Calculated properties

Crystal; Space group; System; Theory; Calculated widest gap near the Fermi level [eV]; Calculated gap between filled and empty levels [eV]; experiment
NaScSe2O6; Pnma; Y substituting for Sc, 1 in 4; HSE06 hybrid DFT; 5.386; 5.386; undoped NaScSe2O6 (Pnma): optical gap = 5.5 eV (298 K, UV-vis diffuse reflectance)